Computed values

We ran DFT-PBEsol on W2Pt6Cu3Ag [I4mm] and found that its reflectivity at 589 nm is 58.63 %, its index of refraction n for 589 nm light is 3.117, its 589 nm extinction coefficient is 3.632, its index of refraction n for 193 nm light is 1.465 and its 193 nm extinction coefficient is 1.952.

We ran DFT-r2SCAN on khatyrkite (Al2Cu) and found that its reflectivity at 589 nm is 68.00 %, its index of refraction n for 589 nm light is 3.372, its 589 nm extinction coefficient is 4.799, its index of refraction n for 193 nm light is 0.570 and its 193 nm extinction coefficient is 2.208.

When hafnium replacing zirconium in ZrVB4 [P6/mmm, #191] (1 in 4) is calculated with DFT-r2SCAN, the reflectivity at 589 nm is 52.78 %, the index of refraction n for 589 nm light is 2.638, the index of refraction n for 193 nm light is 1.887 and the 193 nm extinction coefficient is 1.805.

We ran MS-B86bl on WPd2Au2 [Cm, #8] and found that its reflectivity at 589 nm is 59.88 %, its index of refraction n for 589 nm light is 4.949, its 589 nm extinction coefficient is 3.735, its index of refraction n for 193 nm light is 1.346 and its 193 nm extinction coefficient is 1.855.

We ran DFT-PBEsol on SnGe6Si [I-4, #82] and found that its reflectivity at 589 nm is 45.99 %, its index of refraction n for 589 nm light is 4.362, its 589 nm extinction coefficient is 1.886, its index of refraction n for 193 nm light is 0.713, its 193 nm extinction coefficient is 2.452 and its strong-absorption onset (α = 10 μm⁻¹) is 1.228 eV.

We ran DFT-PBEsol on Ta2NbMoB4 [Amm2, #38] and found that its reflectivity at 589 nm is 49.85 %, its index of refraction n for 589 nm light is 2.991 and its index of refraction n for 193 nm light is 1.963.

When Zn4SbP3I4 [Cm] is calculated with rev-vdW-DF2, the reflectivity at 589 nm is 27.08 %, the index of refraction n for 589 nm light is 3.140, the 589 nm extinction coefficient is 0.294, the index of refraction n for 193 nm light is 1.605 and the 193 nm extinction coefficient is 1.750.

We ran TM on Mg3CdTe4 [Pm-3m] and found that its reflectivity at 589 nm is 33.82 %, its index of refraction n for 589 nm light is 3.762, its 589 nm extinction coefficient is 0.245, its index of refraction n for 193 nm light is 1.313 and its 193 nm extinction coefficient is 2.534.

We ran DFT-r2SCAN on Sc2Pd3PtZn3 [Cm, #8] and found that its reflectivity at 589 nm is 57.53 %, its index of refraction n for 589 nm light is 2.345, its 589 nm extinction coefficient is 3.301, its index of refraction n for 193 nm light is 1.485 and its 193 nm extinction coefficient is 2.123.

We ran DFT-r2SCAN on La4Cu6ZnCdSn8 [I-42m, #121] and found that its reflectivity at 589 nm is 55.72 %, its index of refraction n for 589 nm light is 3.312, its 589 nm extinction coefficient is 3.366, its index of refraction n for 193 nm light is 1.099 and its 193 nm extinction coefficient is 2.233.

We ran DFT-r2SCAN on MoGe2 [P6_222, #180] and found that its reflectivity at 589 nm is 55.06 %, its 589 nm extinction coefficient is 2.792, its index of refraction n for 193 nm light is 2.099 and its 193 nm extinction coefficient is 3.582.

We ran DFT-PBEsol on Y2AlCo3 [R-3m, #166] and found that its reflectivity at 589 nm is 61.42 %, its index of refraction n for 589 nm light is 3.006, its 589 nm extinction coefficient is 3.888, its index of refraction n for 193 nm light is 1.255 and its 193 nm extinction coefficient is 1.722.

When Zr3VN4 [Pm-3m, #221] is calculated with v2-sregTM (remark: not the ground state), the reflectivity at 589 nm is 65.31 %, the index of refraction n for 589 nm light is 0.815, the 589 nm extinction coefficient is 2.471, the index of refraction n for 193 nm light is 2.620 and the 193 nm extinction coefficient is 1.758.

We ran WC on Ta2PtAl3 [P6_3/mmc, #194] and found that its reflectivity at 589 nm is 49.26 %, its index of refraction n for 589 nm light is 3.630, its 589 nm extinction coefficient is 2.680, its index of refraction n for 193 nm light is 2.042 and its 193 nm extinction coefficient is 2.563.

When Cd2Zn3HgS3Se3 [Cm] is calculated with DFT-HSE06 (remark: doubtful: the k-mesh, or the interpolation on it, may be too coarse), the reflectivity at 589 nm is 21.84 %, the index of refraction n for 589 nm light is 2.751 and the 589 nm extinction coefficient is 0.104.

When antimony replacing phosphorus (site 3 of 3) in Ca2AgCu3P4 [P-4m2, #115] (25% Sb) is calculated with TASK, the reflectivity at 589 nm is 23.08 %, the 589 nm extinction coefficient is 1.238, the index of refraction n for 193 nm light is 1.566 and the 193 nm extinction coefficient is 1.880.

When Sn4S7O [R3, #146] is calculated with DFT-r2SCAN, the reflectivity at 589 nm is 37.65 %, the index of refraction n for 589 nm light is 3.487, the index of refraction n for 193 nm light is 2.070 and the 193 nm extinction coefficient is 2.326.

We ran TM on CuNi2In [Cmcm, #63] and found that its reflectivity at 589 nm is 57.23 %, its index of refraction n for 589 nm light is 2.363, its 589 nm extinction coefficient is 3.285, its index of refraction n for 193 nm light is 1.352 and its 193 nm extinction coefficient is 1.956.

When cubic perovskite BaRuO3 is calculated with DFT-PBEsol (remark: doubtful), the reflectivity at 589 nm is 15.22 %, the index of refraction n for 589 nm light is 2.141, the 589 nm extinction coefficient is 0.485, the index of refraction n for 193 nm light is 1.766 and the 193 nm extinction coefficient is 1.079.

We ran DFT-r2SCAN on V8Ga2PbSi [I4/mmm, #139] and found that its reflectivity at 589 nm is 52.23 %, its index of refraction n for 589 nm light is 4.040, its index of refraction n for 193 nm light is 1.718 and its 193 nm extinction coefficient is 2.482.

When Mg2GeO4 [I41/amd] is calculated with DFT-PBEsol, the reflectivity at 589 nm is 9.858 %, the index of refraction n for 589 nm light is 1.915, the 589 nm extinction coefficient is 0.000, the index of refraction n for 193 nm light is 2.127 and the 193 nm extinction coefficient is 0.444. Experimentally, Mg2GeO4 (Fd-3m) has a refractive index of 1.769 (powder, at 589 nm, grain immersion in white light).

When W4Ta7Mo5 [P-43m] is calculated with DFT-PBEsol, the reflectivity at 589 nm is 51.87 %.

We ran DFT-r2SCAN on Cl substituting for O (next to 3 Ca and 3 Cd) in Ca2CdO3 [P-3m1] (1 in 12) (remark: doubtful: the moment doesn't fit the electron count, so bands are partly filled on this k-mesh) and found that its reflectivity at 589 nm is 10.51 %, its index of refraction n for 589 nm light is 1.954, its 589 nm extinction coefficient is 0.090, its index of refraction n for 193 nm light is 2.144 and its 193 nm extinction coefficient is 0.785.

We ran DFT-PBEsol on RhNi2Si3 [P4/mmm, #123] and found that its reflectivity at 589 nm is 52.91 %, its index of refraction n for 589 nm light is 2.298, its 589 nm extinction coefficient is 2.940, its index of refraction n for 193 nm light is 2.722 and its 193 nm extinction coefficient is 3.241.